Calculated properties

crystal; space group; system; theory; remark; result; experiment
bismuth selenoiodide (BiSeI); Pnma; -; r²SCAN+D3(BJ); -; calculated band gap E_g 1.85 eV; band gap 1.29 eV (powder, diffuse reflectance)
Hf2Rh; I4/mcm; -; PET-OMAD-S (machine-learned potential); -; mean atomic volume 18.8 A^3/atom; -
LaLuO₆Sc₂; P3̄m1; under biaxial strain of -0.5% in the (0001) plane; DFT-PBE; -; conduction-band effective mass 0.96 m₀; -
AgAuCrO₄; Pnma; -; PBE+U; -; "a 12.09 Å; length of lattice vector b 6.754 Å; c-axis lattice parameter 5.827 Å"; -
B2NP; Cm; +2.4% uniaxial strain along [001]; PBE+D3(BJ); -; "strain energy 6.853 meV/atom; applied uniaxial stress (σ > 0 for tension) 9.858 GPa"; -
trigonal Cr₂K₃NaO₈; -; ε_[0001] = +2%, uniaxial; DFT (r2SCAN); -; mean atomic volume 15.9 A^3/atom; unstrained Cr2K3NaO8 (P-3m1): volume 15.97 Å³/atom (diffraction)
10H-zinc sulfide; -; -; DFT-PBEsol; -; "a 3.789 Å; c-axis lattice parameter 30.95 Å; ρ 4.205 g cm⁻³; mean nearest-neighbour (NN) spacing 2.320 Å; minimum distance from Zn to any other atom 2.320 Å"; "a = 3.824, c = 31.2 Å (10-layer polytype, diffraction); ZnS (phase not stated): density 4.09 g/cm³ (298 K, CVD)"
O₆SnSr₂Ti; I4/m; under biaxial strain of -1.2% in the (001) plane; DFT-PBE; -; mean atomic volume 12.7 A^3/atom; -
B₂CoMn; P2₁/m; -; DFT-PBE; -; "DOS near E_F (about ±0.2 eV) 0.643 states/eV per atom; electron spin polarization in an energy window around E_F -47.42 %; maximum spin magnetic moment on a single atom 1.508 μB"; -
zinc-blende cadmium sulfide; F4̄3m; under biaxial strain of -0.5% in the (001) plane; hybrid DFT (HSE06); -; calculated band gap E_g 1.83 eV; unstrained CdS (sphalerite, F-43m): band gap 2.42 eV (298 K)
Mo₄S₃Te₅; Pm; under biaxial strain of +1.5% in the (001) plane; PET-OMAD-S+D3(BJ) (machine-learned potential); -; mean atomic volume 21.2 A^3/atom; -
BaSrZrPbO6; Pmmm; -; DFT-PBE; doubtful; orientationally averaged effective hole mass (harmonic average) 1.245 m₀; -
Mg3Zn3S5Se; P3m1; -1.5% uniaxial strain along [11-20]; DFT-PBE; -; mean atomic volume 22.0 A^3/atom; -
O₄TiV; Cmmm; under biaxial strain of -0.8% in the (100) plane; MACE-MPA-0 (machine-learned potential); -; "strain energy 2.097 meV/atom; half-trace of the in-plane stress tensor (compression negative) -4.035 GPa"; -
GeNi₂Si; Pmc2₁; under biaxial strain of -1% in the (010) plane; PET-MAD-S 1.6 (machine-learned potential); -; "strain energy 1.834 meV/atom; half-trace of the in-plane stress tensor (compression negative) -2.359 GPa"; -
Al₂HfO₆Pb; P4/mmm; -; DFT-PBEsol; -; calculated lowest direct bandgap 2.941 eV; -
AlCuGa; F4̄3m; -; DFT (r2SCAN); -; "DOS near E_F (about ±0.2 eV) 0.256 states/eV per atom; Fermi-surface average of v_F 12.46 10⁵ m/s; VRH shear modulus G 51.62 GPa; aggregate Young's modulus Y (VRH) 132.9 GPa; C11 155.6 GPa; C12 78.68 GPa"; -
MgO₂Zn; Pmma; under biaxial strain of -2% in the (100) plane; PBE+D3(BJ); -; "maximum first-shell bond length around oxygen 2.200 Å; strain perpendicular to the (100) plane 1.915 %"; -
Ge₃SSeTe; P3m1; -; DFT-PBEsol; -; elastic Debye temperature θ_D 266.4 K; -
BaFLiTe; P4/nmm; -; PBE0; -; calculated lowest direct bandgap 4.108 eV; -
AgInSn₂; P6̄m2; ε_[112̄0] = -1%, uniaxial; DFT-PBEsol; -; mean atomic volume 25.4 A^3/atom; -
thallium iodide (TlI); -; 2D sheet, biaxial in-plane strain ε = +2%; DFT-PBE; -; conduction band minimum below the vacuum level 2.66 eV; -
Ba₂O₆PbSn; P4/mmm; -; DFT-PBE; doubtful; DOS near E_F (about ±0.2 eV) 0.075 states/eV per atom; -
Ge₂HfO₈Si; Cmmm; -; DFT-PBE; -; conduction-band effective mass 0.33 m₀; -
LaO₉Sr₃V₂; P6₃/mmc; -; DFT (r2SCAN); -; maximum spin magnetic moment on a single atom 0.440 μB; -
Cs₄Se₃Si₃; Fmm2; -; LAK; -; DOS near E_F (about ±0.2 eV) 0.274 states/eV per atom; -
WSe2; -; sheet, on the lattice of WS2; hybrid DFT (HSE06); -; conduction band minimum below the vacuum level 3.34 eV; -
zinc tin arsenide (ZnSnAs₂); P4̄m2; -; DFT-PBEsol; doubtful: it includes the strain energy of another functional's geometry; energy relative to the P3m1 phase -44.17 meV/atom; -
Mg4GeSnO8; P3m1; -; DFT-PBE; -; heat of formation -2.19 eV per atom; -
zinc metastannate (ZnSnO₃); R32; -; PBE+D3(BJ); -; heat of formation -1.46 eV per atom; -
ClCu₄I₃; Cm; sheared by +5.4% between the [001] and [010] axes; DFT-PBEsol; -; "mean nearest-neighbour (NN) spacing 2.444 Å; minimum first-shell distance around Cl 2.328 Å; maximum first-shell bond length around chlorine 2.422 Å"; -
Al₂BInN₄; P4̄2m; -; DFT (r2SCAN); -; mean atomic volume 10.2 A^3/atom; -